{"compound": "TaWO4", "space_group": "Cmmm, #65", "method": "DFT-PBEsol", "density of states within about 0.4 eV of the Fermi energy [states/eV per atom]": 0.425}
{"compound": "Re2N", "space_group": "P63/mmc", "system": "(10-10) surface, 9.9 Å film", "method": "DFT-PBE", "density of states within about 0.2 eV of the Fermi energy [states/eV per atom]": 0.548}
{"compound": "m-zirconium(IV) oxide", "method": "rigid-ion Morse (force field)", "mean atomic volume [Å³ per atom]": 12, "expt.": "volume 11.70 Å³/atom (diffraction)"}
{"compound": "TaGe2 (tantalum digermanide)", "space_group": "P6222, #180", "system": "(0001) surface, 6.7 Å thick film", "method": "r²SCAN+rVV10", "density of states within about 0.2 eV of the Fermi energy [states/eV per atom]": 0.890}
{"compound": "LiSr2Ge3", "space_group": "Pnnm, #58", "system": "neutral lithium antisite on the germanium site (LiGe) (4-fold site), 48-atom host supercell", "method": "DFT-PBEsol", "density of states within about 0.4 eV of the Fermi energy [states/eV per atom]": 0.285}
{"compound": "Ti4C3N (11-20)", "space_group": "R-3m, #166", "system": "4.6 Å thick film", "method": "DFT-PBE", "E_surf [J m⁻²]": 3.5}
{"compound": "Pd3Li (111)", "space_group": "Pm-3m, #221", "system": "6.7 Å thick film", "method": "DFT (r2SCAN)", "remark": "doubtful: it includes the strain energy of another functional's geometry", "E_surf [J m⁻²]": 1.3}
{"compound": "Co2NiSi6", "space_group": "P-3m1, #164", "system": "iron substituting for cobalt (FeCo), dopant: Fe, 25%", "method": "revPBE", "density of states within about 0.4 eV of the Fermi energy [states/eV per atom]": 0.321}
{"compound": "beta-gallium sesquioxide (100)", "space_group": "C2/m, #12", "system": "11.9 Å thick film", "method": "DFT-PBEsol", "E_surf [J m⁻²]": 0.6}
{"compound": "zirconium sulfocarbide MAX phase (11-20)", "system": "6.8 Å thick film", "method": "DFT (r2SCAN)", "work function φ [eV]": 3.2}
{"compound": "ordered AgMg0.5Zn1.5", "space_group": "Cmcm, #63", "method": "DFT (LDA)", "mean atomic volume [Å³ per atom]": 15}
{"compound": "ordered ZnS0.6Se0.4", "space_group": "I-4m2, #119", "system": "gallium substituting for zinc (GaZn) (next to 4 S), 1 out of 25", "method": "DFT-PBEsol", "substitutional energy [eV]": 1.5}